gamma′-GaSe
functional: HSEsol
calculated band gap: 1.6 eV
lab value: GaSe (2H): band gap 2.1 eV (indirect)

Sr2ZnO2I2 [C2/m, #12]
functional: DD-PBE0
calculated band gap: 4.9 eV

ordered In0.5Ga0.5S [R3m, #160], under biaxial strain of -3% in the (0001) plane
functional: LDA
calculated band gap: 1.5 eV

MgGeN2 [R-3m, #166], under biaxial strain of -3% in the (10-10) plane
functional: r2SCANh
calculated band gap: 3.8 eV
lab value: MgGeN2 (Pna21): band gap 4.28 eV (film, optical transmittance)

AuMnS2 [R-3m, #166]
functional: HSE06
remark: doubtful: it relaxed to a cell whose proportions differ from the given one's by over 8%
calculated band gap: 0.0 eV

In3AlP3As [R3m]
functional: PBEsol
calculated band gap: 0.9 eV

TaO [P4/nmm, #129]
functional: MN12-SX
calculated band gap: 0.0 eV

SnGeSeTe [Pmn2_1, #31]
functional: r2SCAN+rVV10
calculated band gap: 0.6 eV

AsSe2S3F [P1]
functional: HSE06+D3(BJ)
remark: doubtful: it relaxed to a cell whose proportions differ from the given one's by over 8%
calculated band gap: 1.5 eV

Mg2Hg2Zn3Te7 [R3m, #160]
functional: HSE06
calculated band gap: 1.2 eV

SrPb2SnO [P4/mmm, #123], lattice fixed to that of Ba2SrSnO
functional: LAK
calculated band gap: 0.0 eV

MnP-type NiSi, -1% uniaxial deformation along [100]
functional: HSE06
calculated band gap: 0.0 eV
lab value: unstrained NiSi (Pnma): band gap 0 eV (a metal, no gap)

CaMg5La4 [P2/m, #10]
functional: HSE06
calculated band gap: 0.0 eV

NbRu2CN2 [Amm2, #38]
functional: HISS+SOC
calculated band gap: 0.0 eV

Ag2Al2Se3Te [C2]
functional: HSE06
calculated band gap: 2.2 eV

Zr2SSeTe2 [P3m1], -2% biaxial strain in the (0001) plane
functional: r2SCAN+rVV10
calculated band gap: 0.0 eV